DFT results

Task: estimate the DFT-PBE result for the (100) surface plane of CoCdAs in P4/nmm, No. 129 (slab thickness = 6.0 Å) (remark: doubtful: it includes the strain energy of another functional's geometry).
Answer: surface energy 0.6 J/m²

Q: What does DFT-PBE give for the (110) surface plane of rutile titanium(IV) oxide in P42/mnm, No. 136 (slab thickness = 16.1 Å)?
A: The ionisation energy is 7.3 eV.
As measured, the (110) surface of TiO2 (P42/mnm) has an ionisation energy of 8 eV ((110) face).

Task: estimate the PBE+D3 result for neutral antisite S on the Se sublattice in LuNaSSe in I41md, No. 109 (32-atom host supercell, chemical potentials taken from the elemental phases) (remark: doubtful: it includes the strain energy of another functional's geometry).
Answer: E_f -0.5 eV

Q: What does DFT-r2SCAN give for ordered Sc0.5In0.5N in P3m1, No. 156?
A: The lattice parameter along the a axis is 3.546 Å and the unit-cell edge length c is 5.485 Å.